Within r2SCAN+rVV10, a substitutional rhodium impurity at the mercury site in coloradoite (HgTe) (1 in 16) (remark: doubtful) is found to have a net spin magnetization integrated over the cell of 1 Bohr magnetons and a maximum local spin moment of 0.553 Bohr magnetons.
AgInSn(112̄0) (R3m) (6.7 Å film) was studied in HSE12s, where its calculated bandgap energy equals 0.00 eV.
Within r2SCAN, ordered Cd₀.₁₂₅Zn₀.₈₇₅S₀.₇₅Se₀.₂₅ (P1) is found to have a lattice parameter a of 3.892 Å, a lattice constant b of 6.774 Å and a c-axis lattice parameter of 13.34 Å.
Within PBEsol, the (110) surface of VRuCoGa (P4mm) (6.3 Å film) is found to have a surface energy of 2.05 J m-2.
Cl substituting for Se in ScAgSe2 (P-421m) (1 in 16) was studied in r2SCAN, where its lattice parameter a equals 6.636 Å, its c-axis lattice parameter equals 3.995 Å, its average bond length at the dopant site (5 nearest neighbors) equals 2.895 Å and its per-atom volume change ΔV/V_0 equals 0.299 %.
Within r2SCAN, a substitutional yttrium impurity at the ruthenium site in SrRuO₃ (I4/mcm) (1 in 8) is found to have a lattice parameter a of 5.573 Å, a c-axis lattice parameter of 8.060 Å, an average bond length at the dopant site (6 nearest neighbors) of 2.146 Å and a per-atom volume change ΔV/V_0 of 3.163 %.
As measured, undoped ZrO2 (P21/c) has a band gap of 5.5 eV. Within r2SCAN, a substitutional manganese impurity at the zirconium site in m-ZrO₂ (1 in 8) is found to have a calculated largest eigenvalue gap in the neighborhood of the Fermi level of 2.287 eV and a calculated HOMO-LUMO energy gap ΔE_HL of 2.287 eV.
ordered CdSn₀.₅Si₀.₅As₂(100) (I4̄) (12.0 Å film) was studied in r2SCAN, where its surface energy equals 0.73 J m-2.
A neutral oxygen interstitial in α-BiSeO₃Cl (24-atom cell) was studied in HSE06, where its calculated largest eigenvalue gap in the neighborhood of the Fermi level equals 4.381 eV and its calculated HOMO-LUMO energy gap ΔE_HL equals 4.381 eV.
A substitutional copper impurity at the indium site in AgInSe₂ (R3̄m) (1 in 7) was studied in r2SCAN+rVV10+SOC (remark: doubtful: it includes the strain energy of another functional's geometry), where its ΔE_sub equals 1.93 eV.
Within PET-OMat-S (machine-learned potential), Ta₄Co₃Ru₅Al₄ (P4̄3m) is found to have a G_H of 94.94 GPa, a Hill-averaged Young's modulus of 248.2 GPa, a largest normal-mode wavenumber at the simulation cell's Brillouin-zone center of 349.6 1/cm, a ΔH_mix relative to TaCo₂Al (Fm3̄m) and TaRu₂Al (Fm3̄m) of 45.56 meV per atom, a Poisson's ratio from the Hill-averaged bulk and shear moduli of 0.307 and a speed of sound (longitudinal, polycrystalline) of 5.571 km s⁻¹.
Hf₂NiGeSi (C2/m) was studied in r2SCAN, where its E_f equals -0.83 eV per atom.
Nb substituting for Ta in Ta3Al (Pm-3n) (1 in 24) was studied in r2SCAN+rVV10, where its electronic density of states near the Fermi level (within about 0.4 eV) equals 1.124 states/eV per atom.
Within MS1, a substitutional barium impurity at the titanium site in L12 TiPt₃ (1 in 8) (remark: doubtful) is found to have an electronic density of states near the Fermi level (within about 0.4 eV) of 0.385 states/eV per atom.
Within r2SCAN+SOC, ordered TaVSi₂As₁.₅P₀.₅ (I4mm) is found to have an electronic density of states near the Fermi level (within about 0.4 eV) of 0.243 states/eV per atom.
Pb₃Sn₂Se₂Te₃ (R3m) was studied in TM, where its calculated largest eigenvalue gap in the neighborhood of the Fermi level equals 0.332 eV and its calculated HOMO-LUMO energy gap ΔE_HL equals 0.332 eV.